DFT results

| formula | space group | case | method | remark | electron affinity [eV] | experiment |
|---|---|---|---|---|---|---|
| CuInP2Se6 | P-31c | sheet, 2 layers | PBE+D3(BJ) | - | 4.8 | - |
| MgSiAs2 | - | (11-20) film, about 10 Å thick (on the ordered crystal's own axes), with P for the outermost As | HSE06 | - | 4.1 | - |
| rock salt PbTe (001) surface | #225 | 9.8 Å film | HSE06 | - | 3.6 | PbTe (Fm-3m): electron affinity = 4.6 eV (photoemission) |
| BiSbSeTe₂ | - | 2D sheet | PBEsol | doubtful | 4.6 | - |
| Bi2Sb2S3Te3 | - | neutral Te vacancy (site 1 of 3) in a sheet, 20-atom cell | PBE | doubtful | 5.3 | - |
| polar orthorhombic ZrO₂ (100) surface | - | 10.6 Å film | LDA | - | 3.7 | ZrO2 (phase not stated): electron affinity = 2.4 eV |
| In₄Ga₂Se₃S₃ | - | 2D sheet | RPBE | doubtful | 4.5 | - |
| K₂HgO₂ (110) surface | #139 | 8.3 Å film | TPSS | - | 1.6 | - |
| H2P2ZrO6 | - | neutral H vacancy in a sheet, 33-atom cell | PBE | doubtful | 3.9 | - |
| SnZnSe2 | R3m | sheet, 2 layers | r²SCAN+D3(BJ) | doubtful | 3.9 | - |
| LaLuO₃ (112̄0) surface | #156 | 5.6 Å film | PBEsol | - | 1.5 | - |
| Li₄NCl (112̄0) surface | #166 | 5.4 Å film | HSE06@PBE | - | 1.5 | - |
| SrCd2Sb2 | P-3m1 | (11-20) surface, 7.1 Å film | PBEsol | - | 3.6 | - |
| β-Zn₂V₂O₇ (110) surface | #12 | 15.1 Å film | LDA+U | - | 5.2 | - |
| rock salt PbSe (110) surface | - | 11.0 Å film | r²SCAN+rVV10 | - | 4.3 | PbSe (Fm-3m): electron affinity = 4.2 eV |
| α-HgI2 | P42/nmc | sheet, 2 layers | r²SCAN+D4 | - | 4.5 | - |
| w-InN (101̄0) surface | - | 12.4 Å film | PBE | - | 4.9 | InN (P63mc): electron affinity = 5.8 eV |
| rutile (TiO₂) | - | (001)-oriented surface, 4.4 Å film | r2SCAN | - | 3.9 | TiO2 (rutile, P42/mnm): electron affinity = 4 eV (single crystal, vacuum-reduced n-type, derived using Au work function 4.9 eV, Au Schottky barrier height) |
| MgHgSeTe (112̄0) surface | #160 | 6.7 Å film | PBE | - | 3.7 | - |
| ZrSe₂ | - | 2D sheet | r2SCAN | - | 5.1 | - |
| In₂O₃ (100) surface | #12 | 11.6 Å film | HSE06@PBE | - | 5.4 | In2O3 (Ia-3): electron affinity = 4.5 eV |
| ScAlO3 | C2/m | (001) surface, 19.2 Å film | PBEsol | - | 2.3 | - |
| wurtzite GaN (101̄0) surface | #186 | 8.3 Å film | r2SCAN | - | 3.8 | electron affinity = 4.06 eV ((10-10) face, scanning tunnelling spectroscopy in vacuum) |
| SnGeO4 | P-421m | (100) surface, 6.9 Å film | PBEsol | - | 6.2 | - |